DFT results

Rb2Te3 (space group Pnma, #62) was studied in HSE06, where its atomic volume equals 42.4 Å^3/atom. In the lab, it shows a volume of 40.83 Å³/atom (diffraction).
Within HSE06, CrVO4-III is found to have a Λ at κ_cum/κ_L = 0.5 (HSE06 phonon BTE, 300 K) of 74.8 nm and a HSE06-BTE ratio of four-phonon to total scattering for heat-conducting modes at T = 300 K of 3.2 %.
Lu2UO6 (space group Immm) (temperature: 300) was studied in HSE06, where its HSE06 BTE lattice thermal conductivity κ_L in the best-conducting direction at 300 K equals 6.97 W m-1 K-1, its orientation-averaged phonon thermal conductivity at 300 K excluding phonon-isotope scattering (BTE with the HSE06 hybrid functional) equals 6.57 W m-1 K-1, its HSE06-BTE ratio of four-phonon to total scattering for heat-conducting modes at T = 300 K equals 6.6 %, its Λ at κ_cum/κ_L = 0.5 (HSE06 phonon BTE, 300 K) equals 15.5 nm, its phonon thermal conductivity along a at 300 K from the BTE with HSE06 force constants equals 6.23 W m-1 K-1 and its BTE-calculated LTC along the b axis at 300 K using HSE06 equals 6.97 W m-1 K-1.
Within r²SCAN, a (001) slab of La3Al2 (space group Immm, #71) is found to have a workfunction of 2.13 eV.
Within r²SCAN, a (010) slab of Ti5Ru (space group C2/m, #12) is found to have a surface formation energy of 2.15 J/m².
Bi12AlO20 (space group I23, #197) was studied in r²SCAN, where its transparency bandwidth above the lowest plasmon energy equals 0.00 eV, its hyperbolic bandwidth equals 0.00 eV, its chroma C* equals 5, its lightness L* equals 49, its a* (+ red, − green) equals -1 and its CIE b* equals -5.
Within r2SCAN+rVV10, a (100) slab of PbGa2O4 (space group Ama2, #40) is found to have a surface formation energy of 0.97 J/m².
spinel MgRh2O4 (space group Fd-3m) was studied in r2SCAN+U, where its heat of formation equals -1.58 eV per atom.
Bi2AsTe (space group R-3m, #166) was studied in r2SCAN+rVV10, where its heat of formation equals -0.04 eV per atom.
Mn5Co3 (space group Cmmm, #65) was studied in Meep, on r2SCAN+rVV10, where its WGP extinction ratio at 365 nm equals 36.2 dB and its transmission of the wire grid at 365 nm equals 66 %.
Within r²SCAN, Gd2BiO2 (space group I4/mmm) is found to have a heat of formation of -2.87 eV per atom.
A (015) slab of CoPd2 (space group Immm, #71) was studied in r²SCAN, where its surface formation energy equals 1.69 J/m².
Within BSE on r2SCAN, Ba3Si2B6O16 (space group P-1, #2) is found to have a X-ray linear dichroism (XLD) at the oxygen K edge of 2.76 Mb and a BSE depth of the lowest-energy O K-edge XAS peak below the CBM of 1.3 eV.
Within r²SCAN, ordered Hf0.875Ti0.125O2 (space group P-1, #2) is found to have a shear modulus μ of 97 GPa and a Young's modulus E of 251 GPa.
Within GGA-PBEsol, La4Al3O10 (space group I4/mmm, #139) (wavelength: 555, thickness: 200) is found to have a smallest principal value of ħω_p of 0.73 eV, an intermediate principal plasma energy normalized to the largest of 1, a reflectance at 555 nm of 13 %, a plasmonic quality factor −ε_1/ε_2 at 555 nm of 0.00, a lightness L* of 42.2 and an a* (+ red, − green) of -4.
SrLa4Ni6In11 (space group Cmmm, #65) was studied in r²SCAN, where its atomic volume equals 22.1 Å^3/atom.